First-principles data

| Crystal | Space group | System | Functional | Calculated energy gap [eV] | experimental value |
|---|---|---|---|---|---|
| TiPtS3Se | P3m1, no. 156 | - | DFT (LDA) | 0.00 | - |
| Ag3Zn | P63/mmc | - | DFT (r2SCAN) | 0.00 | - |
| mercurous iodide | I4/mmm, no. 139 | - | HSE06+D3(BJ) | 1.35 | band gap 2.37 eV (at 300 K, by optical absorption, on a single crystal) |
| InGa2Al2P5 | I-4m2, no. 119 | - | DFT (r2SCAN) | 1.65 | - |
| InGaAs2 | P4/nmm | - | HISS | 0.00 | Ga0.5In0.5As (alloy, F-43m): band gap 0.72 eV (polycrystal, 300 K, direct, n = 5e16 to 2.5e18 cm-3, photoconductivity) |
| BaSrMn2Sn2Sb2 | Amm2, no. 38 | - | DFT (r2SCAN) | 0.00 | - |
| Ga4BAs5 | I-4m2 | on the lattice of Ga4BP5 | HSEsol | 0.94 | - |
| ZrPtPdIn | Imm2, no. 44 | - | hybrid DFT (HSE06) | 0.00 | - |
| MgZn4Te4S | I-4, no. 82 | - | hybrid DFT (HSE06) | 2.39 | - |
| Mg2Zn2SeS3 | C2, no. 5 | - | r2SCAN+D3(BJ) | 3.12 | - |
| ZnTlAs3O6 | R3, no. 146 | - | hybrid DFT (HSE06) | 3.90 | - |
| RbNaIn2Br4 | P2/m | on the lattice of KNaIn2Br4 | DFT (PBEsol) | 1.94 | - |